Simulation summary

## Al4SbBi3 (P-43m)
LDA results
theoretical E_g^dir: 0.272 eV

## ordered Si0.5Sn0.5 (Imm2)
HSE06 results
theoretical E_g^dir: 0.689 eV

## NaCuO (I4/mmm)
r2SCAN results
theoretical E_g^dir: 1.725 eV

## Sn2LiNaBr6 (R3), constrained to the NaLiSn2Cl6 lattice
HSE06 results
theoretical E_g^dir: 3.242 eV

## δ-GaSe (P63mc), +2% uniaxial strain along [11-20]
HSE06+D3(BJ) results
theoretical E_g^dir: 1.666 eV
measured: GaSe (P63mc): band gap 2.3 eV (film, 3 layers, 77 K, scanning tunnelling spectroscopy)

## HfAg2Cs2Se3S (P1)
HSE06 results
theoretical E_g^dir: 3.310 eV

## WHg2MgN4 (I-42m)
evGW@r²SCAN results
theoretical E_g^dir: 1.925 eV

## GaLiSeS (I212121), +1.5% biaxial strain parallel to (001), zero out-of-plane strain
HSEsol results
theoretical E_g^dir: 3.580 eV
E_strain: 2.688 meV atom⁻¹
half-trace of the in-plane stress tensor (compression negative): 1.316 GPa